Simulation summary

tetragonal BePb$_4$S$_3$Se$_2$ in I4/mmm was studied in GGA-PBEsol, where its volume equals 25 Å³ per atom. Within PET-OMat-S (machine-learned potential), tetragonal Mo$_5$Ni$_4$ in I4/mmm (under uniaxial strain of +2% in the [110] direction) is found to have a volume of 14 Å³ per atom. Within GGA-PBEsol, orthorhombic BaCdCu$_4$O$_6$ in Pmm2 is found to have a volume of 13 Å³ per atom. Within HSEsol, monoclinic LaAuAl in C2/m is found to have a volume of 25 Å³ per atom. Ca2LaRuO6 in P-1, no. 2 was studied in MACE-MPA-0+D3(BJ) (machine-learned potential) (remark: doubtful), where its volume equals 14 Å³ per atom. Within GGA-PBEsol, monoclinic GaNbO$_4$ in C2/m is found to have a volume of 12 Å³ per atom. Measurements on GaNbO4 (C2) find a volume of 12.59 Å³/atom (diffraction). 2H-TaTe2 in P63/mmc was studied in optB88-vdW, where its volume equals 28 Å³ per atom. In experiments on TaTe2 (C2/m), the volume is 26.32 Å³/atom (diffraction). rhombohedral Sn$_5$STe$_4$ in R-3m was studied in MACE-MPA-0 (machine-learned potential), where its volume equals 31 Å³ per atom. Within AM05, Sr2Ni4Mg3Zn3 in P6/mmm is found to have a volume of 18 Å³ per atom. Within PET-OMat-S (machine-learned potential), trigonal CdPbTeO$_6$ in P312 is found to have a volume of 14 Å³ per atom. tetragonal SnSe in I4/m (+1.6% equibiaxial strain in (001)) was studied in r²SCAN, where its volume equals 35 Å³ per atom. In experiments on unstrained SnSe (Fm-3m), the volume is 27.27 Å³/atom (diffraction). tetragonal NaSbS$_2$ in P4/mmm was studied in WC, where its volume equals 21 Å³ per atom. In the lab, NaSbS2 (P-1) shows a volume of 23.95 Å³/atom (diffraction).